Simulation summary

We ran hybrid DFT (HSE06) on Sc2InAlN4 (P3m1) and found that its D_calc is 4.401 g/cm³, its mean NN distance is 2.023 Å, its unit-cell edge length a is 3.428 Å, its unit-cell parameter c is 10.67 Å and its average of the 4 shortest interatomic distances from the In site is 2.137 Å.
We ran hybrid DFT (HSE06) on Sn2Sc2La2N (I4/mmm) (in the La2Sc2Ge2N lattice) and found that its near-Fermi-level density of states (DOS, window half-width ≈ 0.2 eV) is 0.528 states/eV per atom.
We ran DFT (r2SCAN) on CaLaAg4 (Imm2) and found that its mean atomic volume is 23.8 Å³/atom.
When NbInO4 (F-43m) is calculated with SevenNet-0 (machine-learned potential), the mean atomic volume is 30.6 Å³/atom. When NbInO4 (P2/c) is measured, the volume is 11.96 Å³/atom (diffraction).
When InAu2Zr3 (P4/mmm) is calculated with hybrid DFT (HSE06), the near-Fermi-level density of states (DOS, window half-width ≈ 0.2 eV) is 0.735 states/eV per atom, the isotropic shear modulus μ (Hill approximation) is 36.91 GPa, the E_VRH is 100.6 GPa, the c11 is 136.4 GPa, the c12 is 118.5 GPa and the c13 is 103.4 GPa.
We ran DFT (PBEsol) on RbLiMg3O4 (Cm) and found that its compression modulus is 79 GPa.
We ran hybrid DFT (HSE06) on Ir7Fe (Fm-3m) (at 15 GPa) (remark: not the ground state) and found that its total magnetic moment per atom is 0.58 μB/atom.
When Cd2Ag2Sr3P4 (P-3m1) is calculated with hybrid DFT (HSE06), the c33 is 87.17 GPa, the c44 is 33.71 GPa, the ν_VRH is 0.233, the polycrystalline longitudinal elastic wave velocity vl is 4.566 km s⁻¹, the isotropic aggregate VS is 2.693 km s⁻¹ and the Debye temperature from elastic constants is 309.3 K.
We ran SOGGA on AlRh6Si4 (P-6m2) and found that its calculated band gap is 0.00 eV.
When CoPdNi2 (R3m) is calculated with EAM (force field), the lowest zone-centre optic mode frequency (negative when imaginary) is 70.07 cm^-1.
When Sr5MgSe4S2 (C2/m) is calculated with PBEsol+D3(BJ) (remark: doubtful: it includes the strain energy of another functional's geometry), the ΔH_mix relative to Sr5MgS6 (C2/m) and Sr5MgSe6 (C2/m) is 8.077 meV atom⁻¹.
We ran DFT (r2SCAN) on ordered TiTa0.5Nb1.5 (Cmmm) (remark: without LO-TO splitting) and found that its top zone-centre optical mode is 215 cm^-1.
We ran DFT (PBEsol) on AlGa2P2Sb (Cm) and found that its calculated direct band gap is 0.800 eV.
We ran DFT (r2SCAN) on Fe2Ba3S6 (I4/mmm) (remark: not the ground state) and found that its formation energy is -1.57 eV/atom.
When AlCu2Ag (Ama2) (in the AgCu2Sn lattice) is calculated with DFT-LDA, the near-Fermi-level density of states (DOS, window half-width ≈ 0.2 eV) is 0.365 states/eV per atom.
We ran HISS on Ca2TiSnO6 (Fm-3m) and found that its calculated band gap is 5.84 eV.